Computed values

With r2SCAN+rVV10, we obtain for AlGa$_2$N$_3$ (Fmm2, No. 42) a cell volume per atom of 12.4 Å^3/atom. In experiments on CdCO3 (R-3c), the volume is 11.39 Å³/atom (diffraction). With PET-MAD-S 1.6 (machine-learned potential), we obtain for otavite (CdCO3) (R-3c) a cell volume per atom of 11.5 Å^3/atom. Measurements on ZnO (P63mc) find a volume of 11.90 Å³/atom (298 K, diffraction). With PBE, we obtain for ZnO a cell volume per atom of 12.3 Å^3/atom. Calculations on AlBNP (P-6m2, No. 187) with PBEsol+D3(BJ) yield a cell volume per atom of 13.4 Å^3/atom. With PBEsol, we obtain for BaPb2Zn3O6 (C2) a cell volume per atom of 15.9 Å^3/atom. Calculations on SiGe3O8 (C2) with r2SCAN yield a cell volume per atom of 14.5 Å^3/atom. With MACE-MPA-0 (machine-learned potential), we obtain for HfRuTiN$_3$ (Imm2, No. 44) (remark: doubtful: it relaxed to a cell whose proportions differ from the given one's by over 8%) a cell volume per atom of 10.2 Å^3/atom. With PBEsol, we obtain for Ta5SbAs3 (Cm) a cell volume per atom of 18.5 Å^3/atom.